PBE+D3(BJ) gives a sheet of Bi2Sb2Se3Te3 (#6) (1 ML) a mean nearest-neighbor separation of 2.893 Å, a height difference Δz between the highest and lowest atoms of 7.461 Å, a cell length a of 4.177 Å and a lattice parameter b of 7.240 Å. DFT (r2SCAN) gives NbScO4 (#36) (remark: doubtful) an electron effective mass m* of 1.56 m0. GFN1-xTB (tight binding) gives GaIn3N3As (#8) a compression modulus of 65 GPa. DFT-PBEsol predicts that In substituting for Zn (site 3 of 3) in Hg3Zn3S5Se (P3m1) (1 in 9) has a cell length a of 4.017 Å, a c of 19.99 Å, an average nearest-neighbor distance at the 4-coordinate dopant site of 2.596 Å and a change in average atomic volume of 2.388 %. DFT-PBE predicts that a neutral Cu interstitial in alpha-Sn (Fd-3m) (32-atom cell) has a density of states N(E) averaged over approximately E_F ± 0.4 eV of 0.157 states/eV per atom. DFT-PBE gives the (110) surface of InAl2N3 (Cmc21) (9.8 Å film) an EA of 3.81 eV. DFT-PBEsol gives a neutral N-site vacancy (next to 6 Ti) in Ti3ZrN4 (#221) (cell size N_atoms = 32) a density of states N(E) averaged over approximately E_F ± 0.4 eV of 0.399 states/eV per atom. DFT (LDA) predicts that a (001) film of HfC (thickness ~12 Å, V replacing the outermost Hf atoms) has a WF of 4.82 eV. PBE+SOC gives the (001) rock-salt YS surface (#225) (16.6 Å thin film) a density of states N(E) averaged over approximately E_F ± 0.2 eV of 0.410 states/eV per atom. HSE06@PBE predicts that GeSiO4 (P-421m) has a calculated smallest direct gap of 4.960 eV. DFT-PBE gives a (010) film of PtIr (thickness ~8 Å, Ag replacing the outermost Ir atoms) a density of states N(E) averaged over approximately E_F ± 0.2 eV of 1.083 states/eV per atom. PBE+D3(BJ) predicts that Br replacing Cl in orthorhombic CaCl2 (#58) (1 of 16 replaced) has a calculated width of the largest electronic gap close to E_F of 5.109 eV and a calculated gap between the highest occupied and lowest unoccupied levels of 5.109 eV. Experimentally, undoped CaCl2 (Pnnm) has a band gap of 10.5 eV (single crystal, XPS and quantum yield). DFT (r2SCAN) predicts that InAlSc3N5 (#8) has an orientationally averaged effective hole mass (harmonic average) of 0.514 m0 and a ΔH_mix relative to Sc3In2N5 (C2/m) and Sc3Al2N5 (C2/m) of 22.47 meV per atom. DFT-PBE gives Pt2Si3 (#194) a cell length a of 3.938 Å, a c of 12.09 Å, a volumetric mass density of 9.700 g/cm3, a mean nearest-neighbor separation of 2.478 Å and a minimum interatomic distance of 2.434 Å. Experimentally, Pt2Si3 (P63/mmc) has a = 3.841, c = 11.924 Å (film, X-ray diffraction). DFT (r2SCAN) gives the (001) SnAuCu surface (#139) (19.2 Å thin film) (remark: doubtful: it includes the strain energy of another functional's geometry) a surface energy of 0.75 J/m2. DFT-PBE predicts that N replacing O (3-fold site) in GaInO3 (#194) (1 of 18 replaced) has a net μ_spin per cell of 1 μ_B and a maximum local spin moment of 0.565 μ_B. DFT-PBEsol predicts that B2NAs (R3m) has a density of states N(E) averaged over approximately E_F ± 0.4 eV of 0.062 states/eV per atom. DFT-PBEsol predicts that the (100) ZnCd2Se3 surface (#119) (8.5 Å thin film) has an EA of 4.34 eV. DFT-PBE gives a neutral Cu-on-Ca antisite in Cu3Ca2Ba2HgO8 (#123) (cell size N_atoms = 32) an average outward displacement of the defect's nearest neighbors of 0.030 Å and a maximum change in position of a host atom of 0.228 Å. DFT (r2SCAN) predicts that the (11-20) PdNa2C2 surface (#164) (4.5 Å thin film) has a mean nearest-neighbor separation of 1.871 Å, a z_max − z_min of the slab's atomic positions of 2.340 Å and a minimum interatomic distance of 1.262 Å. DFT (r2SCAN) gives Ga2AsSb (Cm) a cell length a of 7.235 Å, a lattice parameter b of 4.180 Å, a c of 13.86 Å, a volumetric mass density of 5.410 g/cm3, a mean nearest-neighbor separation of 2.519 Å and an average distance between Ga and its 4 nearest neighbours of 2.560 Å. HSE06@PBE predicts that the (11-20) AlGaO3 surface (#148) (9.8 Å thin film) has an E_vac − E_VBM of 8.41 eV. r2SCAN+D3(BJ) predicts that Cd6S5Se (P3m1) (remark: doubtful: it includes the strain energy of another functional's geometry) has a heat of formation of -0.82 eV atom⁻¹. DFT (LDA) gives the (0001) CuAl2 surface (#164) (12.4 Å thin film) a density of states N(E) averaged over approximately E_F ± 0.2 eV of 0.418 states/eV per atom.